C26H12F6N2S4 (P-1): calculated and measured properties

Volume
- experiment: 11.30 Å³/atom (296 K, diffraction)
- calculated, rVV10: 11.04 Å³/atom